Calculated properties

Measurements on Li3Sb (P63/mmc) find a volume of 19.88 Å³/atom (diffraction). Calculations on hexagonal Li3Sb (P63/mmc) with PBE yield a volume per atom of 19.8 Å³ per atom.
Calculations on TiTaNb2 (P4mm, no. 99) (on the lattice of TiTaW2) with r2SCAN (remark: doubtful) yield a ρ(300 K) of 40.9 μΩ cm.
With PBE, we obtain for ZrVB2 (P4/mmm) a volume per atom of 12.3 Å³ per atom.
With PBEsol, we obtain for ZrVN (P4/nmm) (on the lattice of TaVN) a calculated electronic band gap of 0.00 eV.